First-principles data

Crystal & Symmetry & Theory & Mean atomic volume [Å3/atom] & lab value \\
\hline
CaIrO3 & C2/m & r2SCAN & 12.5 & CaIrO3 (Cmcm): volume 11.34 Å³/atom (diffraction) \\
Sr$_{6}$O$_{5}$S & C2/m, No. 12 & r2SCAN & 18.9 & - \\
L12 hafnium trialuminide & - & r2SCAN & 16.8 & - \\
Mo$_{3}$Mg$_{2}$O$_{8}$ & P6$_{3}$mc, No. 186 & r²SCAN+U & 11.0 & volume 10.93 Å³/atom (293 K, diffraction) \\
spinel cadmium aluminate & - & r2SCAN & 10.5 & - \\
CuDyPbSe$_{3}$ & Pnma, No. 62 & r2SCAN & 24.3 & - \\
Cd$_{4}$Pd$_{5}$Mn & P2/m, No. 10 & r2SCAN & 16.5 & - \\
IrBiKO$_{6}$ & Imm2, No. 44 & r2SCAN & 15.8 & - \\
K$_{2}$VO$_{8}$P$_{2}$ & P2$_{1}$2$_{1}$2$_{1}$, No. 19 & r²SCAN+U & 15.0 & K2VO8P2 (P4bm): volume 14.28 Å³/atom (diffraction) \\
S$_{4}$O$_{11}$ & P1, No. 1 & HSEsol & 16.7 & - \\
In15IrV15SbO64 & P1 & r2SCAN & 11.1 & - \\
Al$_{12}$AgO$_{18}$ & P2/m, No. 10 & r2SCAN & 10.9 & - \\
PbLu15Ti16O56 & R-3m & r2SCAN & 11.4 & - \\
Ca15Hf2Ti13Tc2O48 & P1 & r2SCAN & 11.4 & - \\
Hf$_{3}$SnO$_{18}$As$_{4}$ & Cm, No. 8 & r2SCAN & 13.8 & - \\
CrMn$_{4}$O$_{8}$ & C2/m, No. 12 & r²SCAN+U & 11.4 & - \\
Cs2AlAsS & Pbam & HSE06+D3 & 31.5 & - \\
Ta$_{9}$S & P4/nmm, No. 129 & r²SCAN+rVV10 & 17.6 & - \\
Ni7Ga16TeS32 & C2/m & r²SCAN+rVV10 & 19.9 & - \\
titania & Pbcn, No. 60 & HSE06 & 10.2 & TiO2 (P42/mnm): volume 10.41 Å³/atom (diffraction) \\
barium orthoborate & R$\bar{3}$c, No. 167 & r2SCAN & 16.1 & - \\
Al$_{2}$CuO$_{4}$H & R$\bar{3}$m, No. 166 & r²SCAN+U & 8.8 & - \\
Bi$_{3}$CaBa$_{6}$KTe$_{3}$ & R3, No. 146 & r²SCAN+rVV10 & 41.0 & - \\
LaNi2Ir3 & Cm & r2SCAN & 16.7 & - \\
In$_{6}$CdHgGe$_{6}$Sb$_{2}$O$_{28}$ & C2/m, No. 12 & r2SCAN & 11.0 & - \\
Ni$_{4}$N$_{8}$O$_{23}$ & P1, No. 1 & r²SCAN+U+rVV10 & 10.4 & - \\
WNb$_{11}$Si$_{11}$B & Amm2, No. 38 & r2SCAN & 14.9 & - \\
La5NiBi3 & P-62m & r2SCAN & 31.3 & - \\
PtRu & R$\bar{3}$m, No. 166 & OFR2 & 14.2 & - \\
GdTiSiO5 & P-1 & r²SCAN+U & 11.8 & - \\
BiPdTa$_{6}$Se & P4mm, No. 99 & rev-vdW-DF2 & 19.4 & - \\
AgCuZrTe3 & C2/m & r²SCAN+rVV10 & 26.6 & - \\